Computed values

[r2SCANh] ScAlGe2O7 in C2: calculated E_gap = 5.67 eV
[hybrid DFT (HSE06)] ZnRh2CaSr in Imm2: near-Fermi-level density of states (DOS, window half-width ≈ 0.2 eV) = 0.270 states/eV per atom
[SOGGA11-X] zinc telluride in P6_422: calculated lowest direct band-gap energy E_dir = 2.864 eV [lab value: ZnTe (F-43m): band gap 2.26 eV]
[DFT (PBEsol)] GaZr4C2P in P-6m2: lattice constant a = 3.360 angstrom, unit-cell parameter c = 13.07 angstrom, crystal density = 6.361 g/cm^3, average nearest-neighbor distance ⟨d_NN⟩ = 2.430 angstrom
[DFT (r2SCAN)] rock salt gallium nitride, (111) in-plane biaxial strain of -3%, no out-of-plane cell relaxation: E_strain = 36.70 meV/atom, average in-plane stress (σ_xx + σ_yy)/2 (tensile > 0) = -22.41 GPa
[DFT (r2SCAN)] CdZn3Mg2Se6 in P1: m_h* (harmonic average over directions) = 0.468 m_e, G_H = 21.51 GPa, VRH-averaged elastic modulus E = 57.29 GPa, maximum zone-centre vibrational frequency of the computational cell = 289.6 1/cm, mixing enthalpy with respect to Cmc21 MgZn2Se3 and Cmc21 MgCd2Se3 = 3.767 meV/atom, ν_H = 0.332
[DFT (PBEsol)] Hf2Zr4TiVN4 in Imm2: near-Fermi-level density of states (DOS, window half-width ≈ 0.4 eV) = 0.520 states/eV per atom, maximum zone-centre vibrational frequency of the computational cell = 568.7 1/cm
[PET-OMat-S (machine-learned potential)] ZnAuHfMg in F-43m: average volume per atom = 18.1 Å³ per atom
[BEEF-vdW] Ag2CuZr in I4/mmm: ΔE_f = 0.07 eV/atom
[hybrid DFT (HSE06)] ordered AuIn0.5Al0.5SSe in C2: calculated E_gap = 2.35 eV
[DFT (PBEsol)] ZrNbGa2Sb2 in P4mm: elastic stiffness c33 = 172.0 GPa, elastic stiffness c44 = 72.06 GPa, ν_H = 0.267, longitudinal wave speed c_L in a polycrystal = 4.964 km s⁻¹, transverse wave speed c_T in a polycrystalline solid = 2.800 km s⁻¹, elastic Debye temperature θ_D = 342.2 K
[optB86b-vdW] Ca2Mn2Rh2AsP3 in C2: near-Fermi-level density of states (DOS, window half-width ≈ 0.4 eV) = 0.512 states/eV per atom